compound; space group; case; functional; mean atomic volume [Å³ per atom]; experimental value
triclinic KNa3FeO5; P-1; -; r2SCAN+U; 12.7; -
trigonal Na3FeV2O8; P-3; -; DFT (r2SCAN); 12.5; -
monoclinic CaSeO4·2H2O; C2/c; -; r2SCAN+rVV10; 10.7; -
orthorhombic RbPb2Ta3O10; Amm2; -; DFT (r2SCAN); 15.0; -
tetragonal dipotassium hexabromoplatinate; P4/mnc; -; DFT-PBE; 32.8; K2PtBr6 (Fm-3m): volume 30.80 Å³/atom (diffraction)
rhombohedral Hg2HfF6; R-3; treated as non-magnetic; DFT (r2SCAN); 16.9; -
Mn3As2; Ibam; -; DFT (r2SCAN); 20.8; -
orthorhombic MgP2; Pna2_1; -; DFT (r2SCAN); 23.1; -
tetragonal Cs3MgBr4Cl; I4/mcm; -; r2SCAN+rVV10; 37.5; -
tetragonal RbLiMg2Bi2; P4/nmm; -; HSEsol; 30.1; -
monoclinic Li2Fe2OSe3; Pc; -; DFT (r2SCAN); 19.8; -
NaCrTe2; P-3m1; -; DFT (r2SCAN); 26.4; -
monoclinic AgCrF3; C2/c; -; r2SCAN+U; 13.2; -
hexagonal YMnAl; P-62m; -; DFT (r2SCAN); 21.5; -
monoclinic Rb9Cr2P4H5; C2/m; -; r2SCAN+rVV10; 31.7; -
rhombohedral Ba3Dy4O9; R32; -; DFT (r2SCAN); 17.0; Ba3Dy4O9 (R3): volume 17.13 Å³/atom (diffraction)
tetragonal Li6Ni5O5F6; I4/mmm; -; r2SCAN+U; 8.7; -
BaCu2Se2; I4/mmm; -; DFT (r2SCAN); 21.5; volume 21.52 Å³/atom (diffraction)
monoclinic lutetium orthotantalate; P2_1; -; DFT (r2SCAN); 11.6; LuTaO4 (P2/c): volume 11.92 Å³/atom (diffraction)
TaNiB; Cmcm; -; DFT-PBE; 11.2; -
trigonal CsNaTl2Be2F8; P3m1; -; hybrid DFT (HSE06); 18.4; -
rhombohedral CdSc(CO3)2; R-3; -; DFT (r2SCAN); 12.5; -
triclinic HgGaCl4; P-1; -; rev-vdW-DF2; 27.4; -
cubic Rh2CuSi; Fm-3m; -; DFT (r2SCAN); 12.4; -
trigonal chromic arsenite; P-31c; -; r2SCAN+rVV10; 12.9; -
triclinic CrNbF6; P-1; -; r2SCAN+U; 14.4; CrNbF6 (I4/mmm): volume 16.22 Å³/atom (293 K, diffraction)
PbB2O3F2; P31m; -; DFT-PBEsol; 10.5; -
orthorhombic CsNaSnSeS; Pnma; -; r2SCAN+rVV10; 31.5; -
tetragonal CoAl2; I4/mmm; -; DFT (r2SCAN); 12.8; -
RbKAg2Te2; P4mm; -; HSEsol; 30.8; -
B3 calcium monotelluride; -; -; r2SCAN+rVV10; 43.7; CaTe (Fm-3m): volume 31.93 Å³/atom (diffraction)
tetragonal LiPt2Al; I4/mmm; -; DFT (r2SCAN); 13.3; -